At the PBE level, 2H-CuInO2 [P63/mmc] (+2.4% biaxial strain in the (0001) plane) shows a lattice constant a of 3.440 Å, a lattice constant c of 11.47 Å, a density of 5.940 g/cm³, a mean distance to the nearest neighbour of 1.940 Å, a shortest distance from Cu to its first shell of neighbours of 1.841 Å and a longest distance from Cu to its first shell of neighbours of 1.841 Å. According to rev-vdW-DF2, NbCr3C4 [C2/m] (nonmagnetic calculation) has a calculated band gap of 0.00 eV. According to PET-MAD-S 1.6+D3(BJ) (machine-learned potential), MoSeS [P-3m1] has a volume of 19.1 Å³ per atom. According to PBE+D3(BJ), CdSn3Cu2O6 [P4mm] has a net moment of 0.02 μB per atom. In the lab, unstrained Pt (Fm-3m) shows a volume of 15.08 Å³/atom (diffraction). According to MEAM (force field), Pt ((111)-plane biaxial strain: -1.2%) has a volume of 14.9 Å³ per atom. According to PBE0@PBE, SnSiO4 [Cmmm] ((010)-plane biaxial strain: +1.5%) has a calculated smallest direct gap of 4.354 eV. At the PBEsol level, Mn3WSb4 [P2/m] shows a volume of 19.0 Å³ per atom. At the SevenNet-0 (machine-learned potential) level, Sn2Si3Ge5 [Imm2] (-1.5% uniaxial strain along [010]) shows an energy relative to the unstrained cell of 0.859 meV/atom and a uniaxial stress, positive in tension of -0.748 GPa. According to PBEsol, Fe5Co3Pt2 [P4/mmm] ((001)-plane biaxial strain: -3%, cell clamped out of plane) (remark: doubtful) has an energy relative to the unstrained cell of 32.85 meV/atom. According to WC, Sr2LaTaO6 [Pmm2] has an energy of formation of -3.20 eV per atom. Measurements on NaCrSe2 (R-3m) find an ordered moment of 2.3 μB (for Cr, neutron diffraction). According to r2SCAN, NaCrSe2 [R-3m] has a largest spin moment on one atom of 2.932 μB. At the PBEsol level, HfWO5 [Pmc21] (in the TiWO5 lattice) shows a mean distance to the nearest neighbour of 1.859 Å and a mean distance from the Hf site to its 5 nearest neighbours of 2.006 Å. Measurements on Sn (I41/amd) at ambient pressure find a bulk modulus of 56.82 GPa (diamond anvil XRD). According to PBE, Sn [Pm-3m] (at 1 gigapascals) has a bulk modulus of 51 GPa. At the PBE level, YRe2SiC [Cmcm] (at 4 gigapascals) shows a lattice constant a of 3.913 Å, a lattice constant b of 10.85 Å, a lattice constant c of 7.241 Å, a density of 10.84 g/cm³, a mean distance to the nearest neighbour of 2.194 Å and a shortest distance from Y to its first shell of neighbours of 2.705 Å. According to revPBE, Ca2TiMnO6 [P4/mmm] (at 8 gigapascals) (remark: not the ground state) has a net moment of 0.30 μB per atom. At the HSE06+D3(BJ) level, CdZn2O3 [P3m1] shows a calculated smallest direct gap of 1.524 eV. At the r2SCAN level, a sheet of GeSb2S2Te2 (remark: doubtful) shows an electron affinity of 5.48 eV. At the PBEsol level, Fe3Co3Pd2Ni4 [Cm] (+2.4% [100] uniaxial strain) shows a lattice constant a of 4.470 Å, a lattice constant b of 7.514 Å, a lattice constant c of 8.346 Å, a density of 9.529 g/cm³, a mean distance to the nearest neighbour of 2.466 Å and a shortest distance from Ni to its first shell of neighbours of 2.447 Å. Measurements on GeSb2Te4 (layered tetradymite-like, R-3m) find a formation enthalpy of -79.14 kJ/mol (298 K, silver-saturated, extrapolated from 455-505 K, EMF of galvanic cells). According to RPBE, GeSb2Te4 [I-4m2] (remark: doubtful: it includes the strain energy of another functional's geometry) has an energy of formation of 0.00 eV per atom. At the PBEsol level, LaAl3C3 [P63/mmc] ((0001)-plane biaxial strain: +1.2%) shows a volume of 13.6 Å³ per atom. At the PBE level, HfZrO4 [Pc] (at 8 gigapascals) shows a volume of 11.2 Å³ per atom. At the PBE level, MnFeAs [P-62m] (-3% biaxial strain in the (10-10) plane) shows a net moment of 1.47 μB per atom. At the PET-OMAD-S (machine-learned potential) level, SnSi7 [Cm] (+4.5% [100] uniaxial strain) shows an energy relative to the unstrained cell of 15.48 meV/atom and a uniaxial stress, positive in tension of 5.118 GPa. According to PBEsol, MgGeO3 [C2/m] ((001)-plane biaxial strain: +3%) has a longest distance from Ge to its first shell of neighbours of 1.749 Å and a strain normal to the (001) plane of -2.732 %. According to HSE06@PBE, SnZnO2 [P4mm] has a calculated smallest direct gap of 2.587 eV. At the PBE+D3(BJ) level, HgClI [P-4m2] (remark: without LO-TO splitting) shows a top optical phonon of 210 cm⁻¹. According to LDA, a freestanding sheet of BiSbSe3 has an ionization potential of 5.89 eV. According to PBEsol, zircon-type ScPO4 [I41/amd] ((001)-plane biaxial strain: +1%) (remark: doubtful) has a mean electron mass of 4.13 electron masses. At the PBE level, PbZnTe2 [I4/mcm] (at 8 gigapascals) shows a change in volume of -13.26 %. According to LDA, BaSrTi2O6 [P4/mmm] ((001)-plane biaxial strain: +3%, cell clamped out of plane) has a mean electron mass of 0.57 electron masses. According to LDA, MgGeO2 [C2/m] has a hole mass (harmonic mean over directions) of 0.684 m_e. Measurements on unstrained GaN (P63mc) find a volume of 11.52 Å³/atom (diffraction). According to LDA, B1 GaN (+0.8% [111] uniaxial strain) has a volume of 9.2 Å³ per atom.